DFT results

Y4SiO8 [#12], under an applied pressure of 3 GPa by SevenNet-l3i5 (machine-learned potential) -> atomic volume 13.8 Å³ per atom
strontium rhodium silver fluoride SrRhAg2F8 [#119], under an applied pressure of 6 GPa by PET-OMat-S (machine-learned potential) -> atomic volume 13.3 Å³ per atom
Ge3Sn4 [#164] by PET-OMAD-S (machine-learned potential) -> atomic volume 24.3 Å³ per atom
nickel gallium arsenide Ni7GaAs2 [#139] by SCAN -> atomic volume 12.1 Å³ per atom
nickel aluminum arsenide Ni5AlAs [#123] by LAK -> atomic volume 12.4 Å³ per atom
K3SeO4F [#140] by LDA -> atomic volume 15.6 Å³ per atom
β-PbO [#57], under an applied pressure of 2 GPa by rev-vdW-DF2 -> atomic volume 18.3 Å³ per atom [experiment: PbO (Pbcm) at ambient pressure: volume = 19.08 Å³/atom (diffraction)]
SnGeSSe3 [P21/m] by r²SCAN+D3(BJ) -> atomic volume 23.9 Å³ per atom
In3B2As2Sb3 [#160] by r²SCAN -> atomic volume 26.3 Å³ per atom
orthorhombic tridymite (SiO2) [#20] by PET-OMat-S (machine-learned potential) -> atomic volume 15.6 Å³ per atom [experiment: volume = 15.08 Å³/atom (diffraction)]
Cu2CdO4 [I41/a], +1.5% biaxial strain in the (001) plane by MACE-MPA-0 (machine-learned potential) -> atomic volume 11.5 Å³ per atom
cobalt aluminum germanide Co4Al3Ge [#47] by WC -> atomic volume 11.4 Å³ per atom
Cr3Si-type V3Pt, under an applied pressure of 4.5 GPa by r²SCAN -> atomic volume 13.5 Å³ per atom [experiment: V3Pt (Pm-3n) at ambient pressure: volume = 13.95 Å³/atom (diffraction)]
CFN [#44] by SevenNet-0+D3(BJ) (machine-learned potential) -> atomic volume 15.3 Å³ per atom
Mg4PdCu2 [R-3m] by HISS -> atomic volume 17.7 Å³ per atom
NaAuSe [Cmcm] by HSE06 -> atomic volume 26.1 Å³ per atom
manganese oxide MnO [#166], -3.6% isotropic strain within the (0001) plane by LDA+U -> atomic volume 10.0 Å³ per atom [experiment: unstrained MnO (Fm-3m): volume = 10.97 Å³/atom (diffraction)]
Ge [#12] by vdW-DF2 -> atomic volume 28.9 Å³ per atom [experiment: Ge (Fd-3m): volume = 22.64 Å³/atom (298 K, diffraction)]
Na2H16SO12 [P-1], +2.25% biaxial strain in the (001) plane by HSE06+D3 -> atomic volume 8.6 Å³ per atom [experiment: unstrained Na2H16SO12 (P-1): volume = 8.45 Å³/atom (293 K, diffraction)]
LiCl [P63mc] by PET-OMat-S (machine-learned potential) -> atomic volume 20.9 Å³ per atom [experiment: LiCl (Fm-3m): volume = 17.00 Å³/atom (diffraction)]
CeCoSb2 [P4/nmm], +1.6% biaxial strain in the (110) plane by PBEsol -> atomic volume 22.3 Å³ per atom
CuGaTeS [Cc] by r²SCAN -> atomic volume 22.6 Å³ per atom
Sn4Hg4Te3Se5 [#35] by r²SCAN+rVV10 -> atomic volume 30.5 Å³ per atom
silver scandium telluride AgScTe2 [#122] by PET-OMat-S (machine-learned potential) -> atomic volume 34.6 Å³ per atom